Simulation summary

r2SCAN+D3(BJ) run on Br5ILi2Te (Cm), -2% axial strain in the [100] direction finished: lowest optical-branch frequency at the BZ center (negative for an imaginary mode) = 60.41 cm-1
r2SCAN+D3(BJ)-ATM+SOC run on AgAuCl4 (C2/c) finished: cell volume per atom = 25 Å^3/atom [expt.: volume 24.88 Å³/atom (diffraction)]
PBEsol run on S2Sr (Immm), constrained to the BaS2 lattice (remark: without LO-TO splitting) finished: maximum zone-center phonon frequency (no LO-TO splitting) = 450 cm-1 [expt.: S2Sr (C2/c): highest zone-centre phonon 474 cm⁻¹ (nanostructure, Raman)]
r2SCAN+D3(BJ) run on Nb3SeTe8 (C2/m) finished: cell volume per atom = 28 Å^3/atom
r2SCAN run on CaMnSn (P4/nmm) (remark: not the ground state; without LO-TO splitting) finished: maximum zone-center phonon frequency (no LO-TO splitting) = 197 cm-1
PET-MAD-S 1.6 (machine-learned potential) run on AlHf2 (P-62m) finished: cell volume per atom = 21 Å^3/atom
LDA run on GaAlIn2N4 (Pc) (remark: doubtful: it includes the strain energy of another functional's geometry) finished: mixing energy relative to GaAl3N4 and GaIn3N4 in the Pmn21 structure = 4.365 meV atom⁻¹
LDA run on Cd4S2SeTe (I-4) finished: cell volume per atom = 27 Å^3/atom
HSE06 run on Au2In2BiSb (P-4m2), +3% biaxial strain in the (001) plane, other dimensions held finished: theoretical VBM–CBM gap = 0.0 eV
r2SCAN run on Cu2O2Sr (I4_1/amd) finished: lowest optical-branch frequency at the BZ center (negative for an imaginary mode) = 56.81 cm-1, average high-frequency dielectric constant = 5.548, directionally averaged long-wavelength refractive index = 2.356, birefringence Δn (ne − no) = -0.068
LDA run on FeIrSe6Sr (P312) finished: theoretical VBM–CBM gap = 0.0 eV
r2SCAN run on Al2BiSbTe4 (P2/m) finished: cell volume per atom = 28 Å^3/atom
AM05 run on Ba2RuInO6 (Fm-3m) (remark: not the ground state) finished: net spin moment = 0.3 μB per atom
r2SCAN run on Al2AsIn2Sb3 (P3m1) finished: enthalpy of formation = -0.3 eV/atom
PBEsol run on GeLu2MgO6 (R3) finished: second-order elastic constant C33 = 159.2 GPa, second-order elastic constant C44 = 78.36 GPa, Poisson's ratio νH in the Hill approximation = 0.259, aggregate compressional wave velocity VP = 5.427 km s⁻¹, transverse elastic wave velocity in the polycrystal = 3.094 km s⁻¹, Debye temperature derived from elastic moduli = 458.9 K
PET-OMat-S (machine-learned potential) run on Al5AsSb4 (R3m), +3% axial strain in the [1-100] direction finished: energy difference ΔE with respect to the unstrained lattice = 6.108 meV atom⁻¹, uniaxial stress (tension positive) = 2.267 GPa